DFT results

Compound; Symmetry; Method; Largest driving force per Fe atom to decompose in water at pH 0 from −0.2 to 0.2 V [eV]
Fe₈AsS₇; P4mm; derived from a Pourbaix diagram (r2SCAN, with tabulated energies of ions and oxides); 1.03